First-principles data

According to r2SCAN+D3(BJ), GaCuI4 (#10) (at p = 1.5 GPa) has a cell volume per atom of 29.2 Å³/atom. In experiments on GaCuI4 (I-4) at ambient pressure, the volume is 35.91 Å³/atom (diffraction).
According to PBEsol, K2SeO (#186) has a calculated direct gap E_g,dir of 0.883 eV.
According to PBEsol, ZrWTa4C6 (#156) has a formation energy from the elements of -0.58 eV atom⁻¹.
At the PBEsol level, alpha-quartz SiO2 (P3221) shows a cell volume per atom of 12.9 Å³/atom. Experiment gives it a volume of 12.56 Å³/atom (diffraction).
At the MACE-MPA-0 (machine-learned potential) level, InB3N4 (#215) shows a B_0 of 229 GPa.
At the PBE level, ScYSi2O7 (#5) ((001) biaxial strain, ε_∥ = +1.5%, ε_⊥ = 0) shows an electron band mass of 2.20 m_0.
At the PW91 level, Au2AgSn (C2/m) (at 0.5 GPa) shows an electronic density of states near the Fermi level (within about 0.2 eV) of 0.272 states/eV per atom and an average band velocity magnitude at E_F of 10.47 10⁵ m/s.
According to LDA, WZrS4 (#187) (remark: doubtful) has an electronic density of states near the Fermi level (within about 0.2 eV) of 0.201 states/eV per atom.
At the HSEsol level, an atomically thin sheet of NiIBr (under an in-plane biaxial strain of +2%) (remark: doubtful) shows a valence band maximum below the vacuum level of 6.23 eV.
According to PBE, Ni5Sc (#191) (+1.2% (10-10) biaxial strain) has a net spin moment of 0.25 μ_B/atom.
According to PBE, AlInZnO4 (#74) (applied [100]–[001] shear of +3.38%) has an electron band mass of 0.24 m_0.
According to PBE, antiperovskite SnSr3O (uniaxial strain ε = -2% along [110]) (remark: without LO-TO splitting) has a highest optical phonon frequency at Γ of 252 cm^-1.
According to PBEsol, Cr2O3 (#167) (+1% (0001) biaxial strain) has a lattice strain perpendicular to the (0001) planes of -1.101 %.
According to LDA, ScLi5N2Te (#123) has a cell volume per atom of 14.7 Å³/atom.
According to SCAN, PtCo3Si4 (#146) has an electronic density of states near the Fermi level (within about 0.2 eV) of 0.425 states/eV per atom.
At the PW91 level, wurtzite SiC (remark: doubtful: it includes the strain energy of another functional's geometry) shows a formation energy from the elements of -0.28 eV atom⁻¹. Measurements on SiC (phase not stated) find a formation enthalpy of -65.3 kJ/mol, or -0.338 eV/atom (298 K, marked uncertain).